First-principles data

Within DFT-PBE, Cu₂AlGaO₄ [#164] is found to have an electron band mass of 0.52 m0.
sudburyite (PdSb) [P63/mmc] (+3% biaxial strain in the (10-10) plane) was studied in MACE-MPA-0 (machine-learned potential) (remark: without LO-TO splitting), where its ω_max(Γ) equals 155 cm-1.
Within HSE06@PBE, PbHgS2 [P3m1] is found to have a calculated direct gap E_g,dir of 1.738 eV.
Within rev-vdW-DF2, MoReS₂Se₂ [#156] is found to have a V/N of 18.8 Å³ per atom.
SnSi₇C₈ [#160] ((0001) biaxial strain, ε = -0.5%) was studied in GFN1-xTB (tight binding), where its hole effective mass (harmonic mean over directions) equals 1.426 m0.
MgAgSb [F-43m] (+2.4% biaxial strain in the (001) plane) was studied in DFT-r2SCAN, where its calculated bandgap energy equals 0.00 eV. In the lab, unstrained MgAgSb (I-4c2) shows a band gap of 0.16 eV (estimate from experiment).
cubic SrTiO₃ [#221] ((111) biaxial strain, ε = -4.5%) was studied in AM05, where its calculated bandgap energy equals 1.70 eV. In the lab, unstrained SrTiO3 (cubic perovskite, Pm-3m) shows a band gap of 3.2 eV.
Al3As2Sb [P3m1] was studied in RPBE, where its bulk modulus B equals 56 GPa.
HfVO₄ [#115] was studied in DFT-r2SCAN, where its magnetic moment equals 0.17 μ_B/atom.
Within RPBE, Mg3ZnO4 [Pm-3m] (+2.4% uniaxial strain along [111]) is found to have a strain energy E_s of 4.923 meV atom⁻¹ and a uniaxial stress (tension positive) of 6.742 GPa.
Within DFT-PBEsol, Au [Im-3m] is found to have a V/N of 17.3 Å³ per atom. As measured, Au (Fm-3m) has a volume of 16.96 Å³/atom (diffraction).
Within GW (G₀W₀@PBE), SrAs₂O₆ [#162] (keeping the CaAs₂O₆ lattice) is found to have a calculated bandgap energy of 5.86 eV.
Within rVV10, Na₂PtH₆ [#225] is found to have a V/N of 10.7 Å³ per atom.
AgCu₂Sn [#160] was studied in SevenNet-l3i5 (machine-learned potential), where its V/N equals 16.3 Å³ per atom.
Within WC, WCrO₆ [#123] (remark: doubtful: it includes the strain energy of another functional's geometry) is found to have an E_f of -1.77 eV/atom.
Within DFT-PBE, Cd4SeTe3 [P3m1] (-1% biaxial strain in the (0001) plane) (remark: doubtful: the gap is so narrow that the bands may be inverted) is found to have an electron band mass of 0.04 m0.